First-principles data

[PET-OMat-S (machine-learned potential)] chalcopyrite silver aluminum ditelluride, Cd_{Al} defect, 1 out of 8: substitution energy E_sub = 0.4 eV
[PET-OMat-S (machine-learned potential)] Li3ZnSc8Ni4 (I4/mmm, no. 139): polycrystalline shear modulus in the Voigt-Reuss-Hill approximation = 31.12 GPa, Young's modulus (Voigt–Reuss–Hill average) = 78.97 GPa, maximum zone-centre vibrational frequency of the computational cell = 355.3 cm^-1, excess enthalpy over a mechanical mixture of P4/mmm LiSc2Ni and P4/mmm ZnSc2Ni = 2.501 meV atom⁻¹, isotropic Poisson ratio (VRH) = 0.269, polycrystalline P-wave velocity = 5.034 km s⁻¹
[HSE12s] gamma′-GaSe (R-3m), sheet, 1 layer: computed VBM–CBM gap = 2.9 eV [experiment: GaSe (two tetralayers, P-6m2): band gap = 3.0 eV (few layers, film, 2 layers, 77 K, STS)]
[hybrid DFT (HSE06)] NiAgCu2In2 (P3m1), (11-20) surface, 6.6 Å film (remark: doubtful: the cell's symmetry or starting geometry may have kept it from a lower structure): workfunction = 4.3 eV
[hybrid DFT (HSE06)] SrZn2Al6 (P4/mmm, no. 123), Ca_{Sr} defect, 1 out of 4 (remark: doubtful: it includes the strain energy of another functional's geometry): substitution energy E_sub = -0.1 eV
[hybrid DFT (HSE06)] NaCuBrI(11-20) slab (P3m1, no. 156), 10.8 Å thin film: computed VBM–CBM gap = 3.3 eV
[DFT (r2SCAN)] MnFe2Si (Fm-3m, no. 225), In_{Mn} defect, 1 out of 8 (remark: doubtful): D(E) averaged from about 0.4 eV below to about 0.4 eV above E_F = 0.519 states/eV per atom, DOS spin polarization near E_F = 58.49 %, net μ_spin per cell = 20 Bohr magnetons, largest local spin magnetic moment μ_spin = 2.995 Bohr magnetons
[DFT (PBEsol)] ordered PbSe0.4Te0.6(1 0 0) slab (Immm, no. 71), 4.4 Å thin film (remark: doubtful: the cells may differ in a second way, such as a distortion that only some of them made, so their differences needn't come from the stated change): ionization energy = 4.5 eV
[vdW-DF2] PdNi5 (P-3m1), (10-10) surface, 6.6 Å film: total magnetic moment per atom = 0.6 μ_B/atom
[DFT (r2SCAN)] In4Se3S, sheet (remark: doubtful): ionization energy = 6.3 eV
[DFT (r2SCAN)] MgTiCuIn, (110) film, about 11 Å thick, with Ga for the outermost In (remark: doubtful): workfunction = 3.9 eV
[r²SCAN+D3(BJ)] NaAgCl6 (P-1, no. 2), neutral Vac_{Cl} defect (3-fold site), cell size N_atoms = 32: net μ_spin per cell = 1 Bohr magnetons, largest local spin magnetic moment μ_spin = 0.332 Bohr magnetons
[PET-OMat-S (machine-learned potential)] Co3AlSi5 (C2/c, no. 15) (remark: without LO-TO splitting): highest-frequency Γ mode without LO–TO splitting = 377 cm^-1
[PBEsol+SOC] ordered Mg0.4Cd0.6S0.4Se0.6 (Cm, no. 8), Cu_{Mg} defect (next to 1 S and 3 Se), 1 out of 6 (remark: doubtful): net μ_spin per cell = 0.367 Bohr magnetons, largest local spin magnetic moment μ_spin = 0.130 Bohr magnetons, maximum absolute local orbital moment = 0.011 Bohr magnetons
[r²SCAN+SOC] Y3ScO6 (R-3), Mn substituting for Y, 16.7% Mn: computed HOMO-LUMO gap = 1.559 eV
[DFT (PBEsol)] Ba2RuFeO6 (Fm-3m), Os substituting for Fe, 1 in 4 (remark: not the ground state; doubtful): substitution energy E_sub = 0.4 eV